DFT results

| formula | space group | case | experiment | theory | calculated Eg^dir [eV] |
|---|---|---|---|---|---|
| TiPtSi | F-43m | - | - | PBEsol | 1.740 |
| barium metatitanate (BaTiO3) | Amm2 | - | BaTiO3 (P4mm): smallest direct gap = 3.05 eV (298 K, optical absorption) | GW (G0W0@PBE) | 4.392 |
| GaAl3P2As2 | Pm | - | - | GW (G0W0@PBE) | 2.057 |
| fluorite-type strontium dichloride | - | - | band gap = 7.5 eV (Cl K and L2) | HSE06@PBE | 6.847 |
| ordered Ge0.5Si0.5O2 | Cmmm | under uniaxial strain of +1% in the [100] direction | - | PBE0 | 5.625 |
| ordered W0.5Mo0.5Se2 | P-6m2 | +1.5% biaxial strain parallel to (0001) | unstrained W0.5Mo0.5Se2 (alloy, P63/mmc): smallest direct gap = 1.56 eV (optical absorption at room temperature) | PBE0 | 2.396 |
| beta-trisilicon tetranitride | P63/m | +2% biaxial strain parallel to (0001) | unstrained Si3N4 (Fd-3m): band gap = 5.05 eV | HSE06@PBE | 5.878 |
| Ca2SO | P4/mmm | - | - | PBE | 2.296 |
| CuInBr4 | C2/m | - | - | HSEsol | 1.780 |
| cubic calcium hafnium oxide | - | - | - | GW (G0W0@PBE) | 5.534 |
| Ba3Zr2SnO9 | Pmm2 | in the Ba3Ti2SnO9 lattice | - | PBEsol | 3.457 |
| InGa2N3 | R3 | +2.4% biaxial strain in the (0001) plane | - | WC | 0.594 |